First-principles data

Task: estimate the PBE result for Pt [Fm-3m].
Answer: C44 65.51 GPa
In the lab, Pt (Fm-3m) shows a C44 of 76.5 GPa (single crystal, 300 K).

Q: What does MACE-MPA-0 (machine-learned potential) give for YScO3 [R3c]?
A: The enthalpy of formation is -3.7 eV atom⁻¹.

Q: What does PET-OMat-S+D3(BJ) (machine-learned potential) give for InGa5Al2Sb8 [Cm]?
A: The enthalpy of formation is -0.1 eV atom⁻¹.

Task: estimate the HSE06@PBE result for W3MoS4Se4 [P3m1].
Answer: calculated band gap E_g 1.1 eV

Q: What does PBEsol give for ScAlN2 [C2/m]?
A: The volume is 10 A^3/atom.

Task: estimate the PBE result for GaB4P5 [Cm] (sheared by +1.2% between the [001] and [010] axes).
Answer: avg. NN distance r_NN 2.009 Å, min. B–1NN distance 1.961 Å and maximum first-shell bond length around boron 2.029 Å

Task: estimate the PBEsol result for RhCo3 [P-6m2] (under an applied pressure of 5 GPa).
Answer: lattice parameter a 2.534 Å, c lattice constant 7.975 Å, volumetric mass density 10.47 g cm⁻³, avg. NN distance r_NN 2.438 Å, min. Rh–1NN distance 2.534 Å and maximum first-shell bond length around rhodium 2.541 Å

Q: What does rVV10 give for Bi4SeTe5 [Cm]?
A: The average distance from the Bi site to its first coordination shell is 3.139 Å.

Task: estimate the PBE result for a nanosheet of Ta2NiSe5 (+3% in-plane biaxial strain).
Answer: avg. NN distance r_NN 2.490 Å, vertical height h between the lowest and highest atoms 4.165 Å, min. Ta–1NN distance 2.576 Å and maximum first-shell bond length around tantalum 2.873 Å

Task: estimate the LDA result for CuAu-ordered Ga2PAs [P-4m2].
Answer: volume 21 A^3/atom

Task: estimate the PBEsol result for a nanosheet of CdH2O2.
Answer: vertical height h between the lowest and highest atoms 4.111 Å, lattice parameter a 3.507 Å and avg. NN distance at the Cd site (6 neighbors) 2.297 Å

Q: What does GLLB-SC give for orthorhombic GeS (-1.5% isotropic strain within the (100) plane)?
A: The conduction-band effective mass is 0.26 m₀.

Task: estimate the r2SCAN+SOC result for RuGe [Pm-3m].
Answer: volume 14 A^3/atom

Q: What does PBE give for TiFeCoPt [P4mm] (+3% uniaxial strain along [110])?
A: The calculated band gap E_g is 0.0 eV.

Q: What does PBE+rVV10L give for rock-salt PbSe [Fm-3m] (+2% biaxial strain in the (001) plane, other dimensions held)?
A: The strain energy E_s is 9.175 meV atom⁻¹ and the half-trace of the in-plane stress tensor (compression negative) is 2.417 GPa.

Task: estimate the PBE result for BiSe [Fm-3m] (at 3 GPa).
Answer: volume 28 A^3/atom
Experimentally, BiSe (Fm-3m) at ambient pressure has a volume of 26.87 Å³/atom (diffraction).